Computed values

## DyHCl₂ (space group P6₃/mmc)
r²SCAN+rVV10 results
enthalpy of formation: -2.13 eV atom⁻¹

## K₆CoSe₄ (space group P6₃mc)
DFT (r2SCAN) results
enthalpy of formation: -1.17 eV atom⁻¹

## YMnB (space group P4/nmm)
DFT (r2SCAN) results
enthalpy of formation: -0.32 eV atom⁻¹

## HfTi₂Sn (space group Cmcm)
DFT (r2SCAN) results
enthalpy of formation: -0.34 eV atom⁻¹

## Ag₂CrO₂ (space group P3̄m1)
r²SCAN+U results
enthalpy of formation: -1.30 eV atom⁻¹

## K2NiF4-type distrontium titanate
r²SCAN+rVV10 results
enthalpy of formation: -3.42 eV atom⁻¹
experimental value: formation enthalpy -2287.4 kJ/mol (298 K)

## Li₅AsSe₄Br₂ (space group Amm2)
r²SCAN+rVV10 results
enthalpy of formation: -1.13 eV atom⁻¹

## Mg(SCN)2 (space group C2/m)
DFT (r2SCAN) results
enthalpy of formation: -0.30 eV atom⁻¹

## Pt₅ZnP (space group P4/mmm)
DFT (r2SCAN) results
enthalpy of formation: -0.47 eV atom⁻¹

## MgFe₆Ge₆ (space group P6/mmm)
DFT (r2SCAN) results
enthalpy of formation: -0.06 eV atom⁻¹

## Ti3AlC4 (space group Pm-3m)
DFT (r2SCAN) results
enthalpy of formation: -0.55 eV atom⁻¹

## Ba₂TiOF₆ (space group Cc)
hybrid DFT (HSE06) results
enthalpy of formation: -3.84 eV atom⁻¹

## SrCa₂Zn₂ (space group Cmmm)
DFT (r2SCAN) results
enthalpy of formation: -0.20 eV atom⁻¹

## CuSnF₆ (space group P1̄)
r²SCAN+U results
enthalpy of formation: -2.39 eV atom⁻¹

## Ca₄Mg₃In (space group R3̄m)
DFT (r2SCAN) results
enthalpy of formation: -0.22 eV atom⁻¹

## Ca₃Ni₈Pt (space group R3̄m)
DFT-PBEsol results
enthalpy of formation: -0.26 eV atom⁻¹

## CaPt₃Ge (space group P4mm)
DFT (r2SCAN) results
enthalpy of formation: -0.84 eV atom⁻¹

## CoSn(BO₃)₂ (space group R3̄)
r²SCAN+U results
enthalpy of formation: -2.21 eV atom⁻¹

## Cu₂MgSnTe₄ (space group I4̄2m)
r²SCANh results
enthalpy of formation: -0.43 eV atom⁻¹

## gamma-CuBr (space group F-43m)
DFT (r2SCAN) results
enthalpy of formation: -0.33 eV atom⁻¹
experimental value: formation enthalpy -104.6 kJ/mol (298 K)

## lithium yttrium double tungstate (space group P2/c)
DFT (r2SCAN) results
enthalpy of formation: -2.75 eV atom⁻¹

## chalcopyrite silver selenogallate
r²SCANh results
enthalpy of formation: -0.59 eV atom⁻¹
experimental value: formation enthalpy -239.4 kJ/mol (298 K, EMF)

## TlSrCl₃ (space group Cmcm)
rev-vdW-DF2 results
enthalpy of formation: -2.06 eV atom⁻¹

## LaMg₅Ir₂ (space group Immm)
DFT (r2SCAN) results
enthalpy of formation: -0.42 eV atom⁻¹

## CaDy₄Zn₅ (space group P4/mmm)
DFT (r2SCAN) results
enthalpy of formation: -0.37 eV atom⁻¹

## Zn₅Se₄S (space group R3m)
HSE06+D3 results
enthalpy of formation: -0.85 eV atom⁻¹

## α-nickel(II) molybdate (space group C2/m)
DFT (r2SCAN) results
enthalpy of formation: -1.84 eV atom⁻¹
experimental value: formation enthalpy -251.3 kcal/mol (298 K)

## Ti2Ge (space group I4/mcm)
DFT (r2SCAN) results
enthalpy of formation: -0.61 eV atom⁻¹

## Ag2Ga2SeS3 (space group C2)
DFT (r2SCAN) results
enthalpy of formation: -0.61 eV atom⁻¹

## calcium metaniobate (space group Cmcm)
hybrid DFT (HSE06) results
enthalpy of formation: -2.89 eV atom⁻¹
experimental value: CaNb2O6 (Pbcn): formation enthalpy -2664 kJ/mol (powder, 298.15 K)

## Al₄GeS₇ (space group Pmn2₁)
DFT (r2SCAN) results
enthalpy of formation: -1.03 eV atom⁻¹

## InAlTe₃ (space group Cc)
DFT (r2SCAN) results
enthalpy of formation: -0.50 eV atom⁻¹